First-principles data

When orthorhombic Ga4InSb5 (Imm2, #44) is calculated with hybrid DFT (HSE06), the computed Eg (direct) is 0.565 eV.
We ran hybrid DFT (HSE06) on Mg2ZnCdTe4 (I-4) and found that its computed Eg (direct) is 2.535 eV.
When tetragonal ZnCdTl2F6 (P4/mmm, #123) (at 8 GPa) is calculated with B3PW91, the computed Eg (direct) is 5.531 eV.
We ran WC on hexagonal LiGeN (P63mc, #186) and found that its computed Eg (direct) is 2.439 eV.
We ran DFT (LDA) on orthorhombic Sr4TeSe3 (Pmmm, #47) and found that its computed Eg (direct) is 1.853 eV.
We ran DFT (PBEsol) on trigonal Al2InN3 (P-3m1, #164) (uniaxial [11-20] strain of +1.6%, laterally clamped) and found that its computed Eg (direct) is 2.776 eV.
When orthorhombic BN (Fmm2, #42) (-1% biaxial strain parallel to (010)) is calculated with DFT (r2SCAN), the computed Eg (direct) is 5.283 eV. Experiment gives BN (hexagonal layered, P63/mmc) a smallest direct gap of 6.36 eV (film, 300 K, photocurrent excitation spectroscopy).
When 2H-WSe2 (-1% strain applied along the [11-20] axis) is calculated with HSE06+D3(BJ), the computed Eg (direct) is 2.001 eV. As measured, unstrained WSe2 (2H, P63/mmc) has a smallest direct gap of 1.73 eV.